Calculated properties

CuAlTe2 [I-42d], -1.5% biaxial strain in the (100) plane / PBEsol / average volume per atom 26 Å3/atom
Ca2In2I5Cl [Amm2, orthorhombic] / vdW-DF-cx / average volume per atom 37 Å3/atom
BaMgPtGe2 (barium magnesium platinum germanide) [I-4m2, tetragonal] / optB88-vdW / average volume per atom 23 Å3/atom
FeB (iron boride) [Cmcm, orthorhombic], (001) plane strained biaxially by +1.2% / r2SCAN+rVV10 / average volume per atom 8 Å3/atom; vs experimental value: unstrained FeB (Pnma): volume = 8.23 Å³/atom (300 K, diffraction)
AlIn3O4F4 [P3m1, trigonal] / SevenNet-0 (machine-learned potential) / average volume per atom 15 Å3/atom
CsKBe2Br6 [Cm], +1.5% biaxial strain in the (100) plane / PBEsol+D3(BJ) / average volume per atom 29 Å3/atom
ordered Mg0.75Hg0.25O [P-6m2, hexagonal] / HSE06 / average volume per atom 13 Å3/atom
MgWO4 (magnesium tungsten oxide) [I4_1/a, tetragonal] / r2SCAN / average volume per atom 11 Å3/atom; vs experimental value: MgWO4 (P2/c): volume = 10.98 Å³/atom (diffraction)
Sc-Au-In compound Sc2AuIn [P4/mmm, tetragonal] / PET-OMat-S (machine-learned potential) / average volume per atom 21 Å3/atom
BaAu2SiTe3Se [P1, triclinic], -0.8% uniaxial strain parallel to [100] / HSE06 / average volume per atom 33 Å3/atom
TiS3 [Cmcm], -0.75% biaxial strain in the (010) plane / r2SCAN+D3(BJ) / average volume per atom 18 Å3/atom; vs experimental value: unstrained TiS3 (P21/m): volume = 18.12 Å³/atom (293 K, diffraction)
In2Al2P3As [Fmm2, orthorhombic] / r2SCAN / average volume per atom 24 Å3/atom
Y-Zr-Bi compound YZrBi [P4/nmm, tetragonal] / r2SCAN / average volume per atom 27 Å3/atom
fluorite-type CoSi2, (111) plane strained biaxially by -1% / r2SCAN+rVV10 / average volume per atom 12 Å3/atom; vs experimental value: unstrained CoSi2 (Fm-3m): volume = 12.87 Å³/atom (diffraction)
Sc2N (scandium nitride) [I4_1/amd, tetragonal] / MACE-MPA-0 (machine-learned potential) / average volume per atom 16 Å3/atom
LuSc3Hf2C4 (lutetium scandium hafnium carbide) [C2, monoclinic] / PET-MAD-S 1.6 (machine-learned potential) / average volume per atom 16 Å3/atom
SiO2 [Ibam, orthorhombic], -1.2% uniaxial strain parallel to [100] / non-SCC DFTB (tight binding) / average volume per atom 13 Å3/atom; vs experimental value: unstrained SiO2 (P3121): volume = 12.56 Å³/atom (diffraction)
WNbMoAl [P4mm] / HSEsol / average volume per atom 16 Å3/atom
NaSr2LaSe4 (sodium strontium lanthanum selenide) [P2/m, monoclinic], (001) plane strained biaxially by -1.5% / vdW-DF / average volume per atom 31 Å3/atom
ilmenite-type ZnSiO3 / PBEsol / average volume per atom 9 Å3/atom; vs experimental value: ZnSiO3 (C2/c): volume = 11.05 Å³/atom (diffraction)
Cd2Sn2As2BiSb [C2] / r2SCAN+SOC / average volume per atom 32 Å3/atom
SnGeSeTe [P2_1/m, monoclinic], -1% uniaxial strain parallel to [010] / optB88-vdW / average volume per atom 29 Å3/atom
Ba2SrSc [F-43m] / rev-vdW-DF2 / average volume per atom 45 Å3/atom
B3N2P [Imm2, orthorhombic], (100) plane strained biaxially by -0.5% / PBEsol / average volume per atom 8 Å3/atom